Calculated properties

Formula; Symmetry; Functional; Cell volume per atom [Å³ per atom]; experiment
monoclinic NaS2Tl; C2/m, #12; r2SCAN-L; 22.1; -
monoclinic ordered SrCuInSe2.5S0.5; Cm, #8; r2SCAN; 23.5; -
monoclinic In3La2Se6Y; C2/m, #12; PBEsol; 29.2; -
hexagonal Ag12AlGa5; P-62m, #189; PBEsol; 16.2; -
tetragonal AlNaSe2; I-42d, #122; LDA; 24.7; AlNaSe2 (C2/c): volume = 24.88 Å³/atom (diffraction)
tetragonal AuBa2; I4/mcm, #140; PET-MAD-S 1.6 (machine-learned potential); 40.8; -
orthorhombic FrNa2P; Pmmn, #59; HSE06; 32.7; -
monoclinic CsI3Zn; C2/m, #12; PET-OMAD-S (machine-learned potential); 42.4; -
monoclinic Ag3CuSr4Zn2; Cm, #8; BEEF-vdW; 28.1; -
rhombohedral LiNa5O6; R32, #155; r2SCAN; 11.9; -
Sc4Zn3Si; R-3m; PBEsol; 17.6; -
monoclinic ordered Y4BiTe1.5S1.5; C2/m, #12; PBEsol; 25.9; -
tetragonal B4GaGeMn10; I422, #97; PBEsol; 9.9; -
tetragonal FeTi4; I4/m, #87; r2SCAN; 15.3; -
SrCaMg4Al4N8; P1; PBEsol; 12.1; -
SrMgAu2Zn; C2; PBEsol; 21.6; -